1. Br2 Fe1 Ni1 P2 (No. 6), at 6 GPa: vdW-DF-C09 N(E) within ~0.2 eV of E_F 0.527 states/eV per atom
2. Mn1 Pt1 Te2 (No. 44), +2.4% biaxial strain in the (001) plane: GGA-PBEsol N(E) within ~0.2 eV of E_F 0.628 states/eV per atom, spin polarization near the Fermi level -15.42 %, maximum atom-resolved spin moment 3.529 μ_B, E_strain 7.459 meV atom⁻¹, mean in-plane stress (negative in compression) 2.349 GPa
3. molybdenum phosphide (MoP) (No. 216): GGA-PBEsol N(E) within ~0.2 eV of E_F 1.049 states/eV per atom, average band velocity magnitude at E_F 2.601 10⁵ m/s, spin polarization near the Fermi level -21.28 %, maximum atom-resolved spin moment 0.716 μ_B, energy relative to the WC-type phase 1038 meV atom⁻¹
4. Al2 In1 Sb3 (No. 156): DFT-LDA (remark: doubtful) N(E) within ~0.2 eV of E_F 0.490 states/eV per atom
5. Ag2 Si2 Sr1 (No. 139), at 1 GPa: DFT-LDA N(E) within ~0.2 eV of E_F 0.280 states/eV per atom
6. Hf1 Se2 Sn1 Te2, atomically thin sheet, -1.5% biaxial strain in its plane: DFT-LDA N(E) within ~0.2 eV of E_F 0.264 states/eV per atom
7. Fe1 Ni1 (No. 166): DFT-LDA N(E) within ~0.2 eV of E_F 1.036 states/eV per atom, average band velocity magnitude at E_F 3.171 10⁵ m/s, spin polarization near the Fermi level -40.52 %, maximum atom-resolved spin moment 2.363 μ_B [lab value: Fe1 Ni1 (alloy, Fm-3m): ordered moment = 2.6 μB (for Fe, neutron diffuse scattering)]
8. Sr2BiTaO6 (P4/mmm): r²SCAN N(E) within ~0.2 eV of E_F 0.091 states/eV per atom